Q: What does r2SCAN meta-GGA give for the (130) surface of MoBe (Cmcm)?
A: The surface energy is 3.47 J/m².

Task: estimate the r2SCAN meta-GGA result for Sn2Te3 (R-3m).
Answer: shear modulus 7 GPa and Young's modulus 18 GPa

Task: estimate the DFT (PBEsol) result for InHf2C MAX phase (P6_3/mmc).
Answer: bulk modulus 140 GPa

Task: estimate the r2SCAN meta-GGA result for Y2(CN2)3 (C2/m).
Answer: theoretical band gap 2.77 eV

Q: What does r2SCAN meta-GGA give for spinel Rh2MgO4?
A: The density is 6.26 g/cm³, the energy above competing phases is -8 meV/atom and the cohesive energy is 4.92 eV/atom.

Q: What does r2SCAN+rVV10 give for RhNiBa2 (R3m)?
A: The theoretical band gap is 0.00 eV.

Task: estimate the r2SCAN+rVV10 result for a Ti2CaBaO6(100) slab (Amm2).
Answer: surface energy 1.32 J/m²

Task: estimate the r2SCAN+rVV10 result for Hg4ZnTeSe4 (I-4m2).
Answer: density 7.60 g/cm³, energy above competing phases 36 meV/atom, cohesive energy 2.11 eV/atom and states at Fermi level 0.01 per eV per atom

Q: What does r2SCAN meta-GGA give for Ag2GeSe2S (Cmc2_1)?
A: The formation energy is -0.25 eV per atom.

Q: What does HSE06 hybrid DFT give for TiTe3O8 (Ia-3) (no spin)?
A: The volume is 14.3 Å³ per atom.
In experiments on TiTe3O8 (Ia-3), the volume is 13.70 Å³/atom (diffraction).

Q: What does r2SCAN meta-GGA give for AlFe3Lu2 (R-3m)?
A: The bulk modulus is 96 GPa.

Task: estimate the r2SCAN+rVV10, against HSE06's band edges result for Cr replacing Cu in CdCu2GeTe3Se (Cm).
Answer: defect's donor level, below the conduction-band bottom 0.31 eV, defect's deepest level, from the nearer band edge 0.31 eV, peak of the defect's emission 0.28 eV and defect's classical barrier to capture 0.33 eV

Q: What does r2SCAN+rVV10 give for Bi2RhSr (Immm)?
A: The net magnetic moment is 0.00 μB per atom.

Q: What does r2SCAN+rVV10 give for a Mg4Te3Se(110) slab (I-42m)?
A: The surface energy is 0.50 J/m².

Task: estimate the r2SCAN meta-GGA result for Ta5Ru (C2/m).
Answer: density 16.24 g/cm³, energy above competing phases -15 meV/atom, cohesive energy 7.91 eV/atom and states at Fermi level 0.66 per eV per atom

Task: estimate the HSE06 hybrid DFT result for ScGeTe3 (P-31m).
Answer: theoretical least direct gap 1.46 eV and theoretical band gap with spin-orbit coupling 0.74 eV

Task: estimate the HSE06 hybrid DFT result for PtCuGe24Si32P6 (P1).
Answer: theoretical band gap 0.30 eV

Q: What does DFT (PBEsol) give for a NiCo2Ge2(211) slab (Pmma) (no spin)?
A: The surface energy is 2.03 J/m².

Q: What does r2SCAN meta-GGA give for Nd5Ge3C (P-31m)?
A: The formation energy is -0.73 eV per atom.

Q: What does derived from a search for surface states (r2SCAN) give for SrCu2GeSe4 (Ama2) (remark: may differ on a face or cut of like energy)?
A: The share of the crystal's semilocal gap that the face keeps is 0.00 %.

Task: estimate the HSE06 hybrid DFT result for W2LaCsO8 (P4/nnc).
Answer: theoretical least direct gap 6.13 eV, density 6.02 g/cm³ and energy above competing phases -28 meV/atom

Q: What does r2SCAN meta-GGA give for Sc2Pt3Si2 (Pbam)?
A: The volume is 16.0 Å³ per atom.
Measurements on it find a volume of 15.87 Å³/atom (298 K, diffraction).

Q: What does r2SCAN+rVV10 give for WZn8Cd16Mg7Se32 (P1)?
A: The shear modulus is 16 GPa and the Young's modulus is 44 GPa.

Q: What does HSE06 hybrid DFT give for VO (Pmmn)?
A: The theoretical band gap is 3.23 eV.